DFT results

HISS predicts that PbCdSn2Se4 [P2/m, monoclinic] has a computed band gap of 0.00 eV.
HSE06 hybrid DFT predicts that BeAg2SiS4 [I-4] (on the lattice of BeAg2GeS4) has a computed band gap of 3.27 eV.
MVS gives KNaMg2P2 [P4mm] a computed band gap of 2.47 eV.
DFT (PBEsol) gives ordered Sc0.25In0.25Al0.5N [I-4, tetragonal] a computed band gap of 2.53 eV.
r2SCAN meta-GGA gives MgHgZnTe3 [P2, monoclinic] a computed band gap of 0.53 eV.
HISS+SOC gives V2SiSb3 [P-4m2] (on the lattice of Ti2SiSb3) a computed band gap of 0.00 eV.
r2SCAN meta-GGA predicts that MnZn3Se4 [P-42m] has a computed band gap of 1.84 eV.
GFN1-xTB (tight binding) predicts that AlB3N4 [Pm, monoclinic] (-0.5% uniaxial strain along [001]) has a computed band gap of 0.94 eV.
r²SCAN0 gives cesium nitrate [Pmmn, orthorhombic] (+2% biaxial strain in the (100) plane, other dimensions held) a computed band gap of 6.34 eV.
In experiments on AgAlSe2 (chalcopyrite, I-42d), the band gap is 2.55 eV. DFT-LDA predicts that silver aluminium selenide [P-4m2, tetragonal] has a computed band gap of 0.64 eV.
When MgTe (F-43m) at ambient pressure is measured, the band gap is 3.5 eV (quoted in the Experimental column of Table 1). HSE06 hybrid DFT predicts that magnesium telluride [R3m, rhombohedral] (at 1 GPa) has a computed band gap of 3.41 eV.
HSE03 gives 4Hb-TaS2 [P63/mmc] (-0.75% biaxial strain in the (11-20) plane) a computed band gap of 0.00 eV.
r²SCAN0+SOC predicts that ordered In0.6Al0.4Sb0.4As0.6 [R3m, rhombohedral] (+1% uniaxial strain along [1-100]) has a computed band gap of 0.85 eV.
DFT (PBEsol) predicts that KRbMg3GeP4 [P2] (-2.4% uniaxial strain along [001]) has a computed band gap of 0.76 eV.
GW (G0W0 from HSE06) gives Sr2CaO3 [P-3m1] (+1% biaxial strain in the (0001) plane) a computed band gap of 5.70 eV.
HSE06 hybrid DFT gives CaAu2P4 [I4/mmm, tetragonal] (on the lattice of CaNi2P4) a computed band gap of 0.00 eV.
DFT-LDA predicts that BeLiAgGeS4 [I-4, tetragonal] has a computed band gap of 1.15 eV.
LDA+U predicts that Al6TeO12 [R-3, rhombohedral] has a computed band gap of 3.44 eV.
evGW0@r²SCAN predicts that ordered AlP0.2As0.2Sb0.6 [Imm2, orthorhombic] has a computed band gap of 1.73 eV.
DD-PBE0 gives orthorhombic silicon disulfide [Ibam, orthorhombic] (-1.5% uniaxial strain along [010]) a computed band gap of 4.49 eV.
r2SCAN meta-GGA predicts that Ni2Ga2Al [P-3m1, trigonal] (+1% biaxial strain in the (0001) plane) has a computed band gap of 0.00 eV.
evGW@r²SCAN predicts that aluminum arsenate [Cmcm, orthorhombic] has a computed band gap of 6.99 eV.
HSE06 hybrid DFT predicts that YScIn2N4 [P-42m, tetragonal] has a computed band gap of 1.79 eV.
DFT-LDA predicts that Na3MnH6 [R-3] has a computed band gap of 0.00 eV.